First-principles data

Ca₃AlGa₂Si₂NbO₁₄ (space group No. 5) was studied in r²SCAN+D3(BJ)-ATM, where its average electronic part of the relative permittivity equals 3.289 and its directionally averaged long-wavelength refractive index equals 1.813.
Within r2SCAN meta-GGA, InAl₃Ga₂N₆ (space group No. 8) is found to have an average electronic part of the relative permittivity of 5.015 and a directionally averaged long-wavelength refractive index of 2.239.
In3GaS4Te2 (space group Cm) was studied in r2SCAN meta-GGA, where its average electronic part of the relative permittivity equals 5.468 and its directionally averaged long-wavelength refractive index equals 2.338.
Rb₂ZnSnTe₄ (space group No. 121) was studied in r2SCAN meta-GGA, where its average electronic part of the relative permittivity equals 6.415 and its directionally averaged long-wavelength refractive index equals 2.533.
Within r2SCAN meta-GGA, K2ScBiTe4 (space group P2/m) is found to have an average electronic part of the relative permittivity of 8.375 and a directionally averaged long-wavelength refractive index of 2.894.
Within r²SCAN+D3(BJ)-ATM, LuSc₂AlO₆ (space group No. 146) is found to have an average electronic part of the relative permittivity of 4.063, a directionally averaged long-wavelength refractive index of 2.016 and a refractive index difference n_e − n_o of -0.066.
Ca₂SrWO₆ (space group No. 12) was studied in r2SCAN meta-GGA, where its average electronic part of the relative permittivity equals 3.955 and its directionally averaged long-wavelength refractive index equals 1.989.
Within r2SCAN meta-GGA, Na₂YScS₄ (space group No. 10) is found to have an average electronic part of the relative permittivity of 5.099 and a directionally averaged long-wavelength refractive index of 2.258.
Within DFT (PBEsol), LiIn4F5 (space group I4/m) (remark: doubtful) is found to have an average electronic part of the relative permittivity of 7.598 and a directionally averaged long-wavelength refractive index of 2.756.
Sr2ScSbO6 (space group R-3) was studied in N12, where its average electronic part of the relative permittivity equals 4.098, its directionally averaged long-wavelength refractive index equals 2.024 and its refractive index difference n_e − n_o equals -0.017.
Within DFT (PBEsol), Rb₂K₂BeAs₂ (space group No. 166) (remark: doubtful) is found to have an average electronic part of the relative permittivity of 4.739 and a directionally averaged long-wavelength refractive index of 2.177.
Within r2SCAN meta-GGA, CsK₂Au₃Br₆ (space group No. 12) is found to have an average electronic part of the relative permittivity of 2.396 and a directionally averaged long-wavelength refractive index of 1.548.
Mg₂Zn₃SeTe₄ (space group No. 160) was studied in DFT (PBEsol) (remark: doubtful), where its average electronic part of the relative permittivity equals 7.421, its Tr(κ_L)/3 at room temperature equals 9.043 W m-1 K-1, its κ_lat ⊥ c at room temperature equals 10.51 W m-1 K-1, its phonon thermal conductivity along the c-axis at room temperature equals 6.106 W m-1 K-1, its mean κ_lat of the monoisotopic crystal at room temperature equals 9.333 W m-1 K-1 and its directionally averaged long-wavelength refractive index equals 2.724.
Within r2SCAN meta-GGA, KTlInBr₃ (space group No. 44) is found to have an average electronic part of the relative permittivity of 4.043 and a directionally averaged long-wavelength refractive index of 2.011.
Within r2SCAN meta-GGA, GeO2 (space group I-42d) is found to have an average electronic part of the relative permittivity of 2.624, a directionally averaged long-wavelength refractive index of 1.620 and a refractive index difference n_e − n_o of 0.009. Experiment gives GeO2 (P42/mnm) an electronic permittivity of 4.4 (along c). Experiment gives GeO2 (amorphous) a refractive index of 1.607 (at 589 nm). Experiment gives GeO2 (hexagonal, P3121) a size of the birefringence of 0.04.
alpha-Ga₂O₃ was studied in r²SCAN+D4, where its average electronic part of the relative permittivity equals 4.006, its directionally averaged long-wavelength refractive index equals 2.002 and its refractive index difference n_e − n_o equals -0.030. As measured, it has an electronic permittivity of 3.69 (α, corundum). As measured, Ga2O3 (R-3c) has a refractive index of 2.01 (film, 269 nm, at 633 nm, spectroscopic ellipsometry).
Within AM05, NaH2I (space group Pmmn) is found to have an average electronic part of the relative permittivity of 2.455 and a directionally averaged long-wavelength refractive index of 1.567.
Within r2SCAN meta-GGA, Ga₄AlN₅ (space group No. 82) is found to have an average electronic part of the relative permittivity of 5.185, a directionally averaged long-wavelength refractive index of 2.277 and a refractive index difference n_e − n_o of 0.000. In experiments on Al0.2Ga0.8N (alloy, P63mc), the electronic permittivity is 4.65 (film, along c, infrared reflectance fit).
ZrSiC2 (space group P3m1) was studied in DFT (PBEsol) (remark: doubtful), where its average electronic part of the relative permittivity equals 14.83 and its directionally averaged long-wavelength refractive index equals 3.851.
TaAlSeCl₄ (space group No. 5) (in the unit cell of TaGaSeCl₄) was studied in DFT (PBEsol) (remark: doubtful), where its average electronic part of the relative permittivity equals 6.916 and its directionally averaged long-wavelength refractive index equals 2.630.
PbCd₂SeS₂ (space group No. 8) was studied in DFT (PBEsol), where its average electronic part of the relative permittivity equals 7.021 and its directionally averaged long-wavelength refractive index equals 2.650.
Within r2SCAN meta-GGA, CsK₂OCl (space group No. 127) (in the unit cell of RbK₂OCl) (remark: doubtful) is found to have an average electronic part of the relative permittivity of 2.766 and a directionally averaged long-wavelength refractive index of 1.663.
YWN₃ (space group No. 63) was studied in r2SCAN meta-GGA, where its average electronic part of the relative permittivity equals 7.410 and its directionally averaged long-wavelength refractive index equals 2.722.
Within DFT (PBEsol), AgGaSe2O8 (space group C2/m) (remark: doubtful) is found to have an average electronic part of the relative permittivity of 3.941 and a directionally averaged long-wavelength refractive index of 1.985.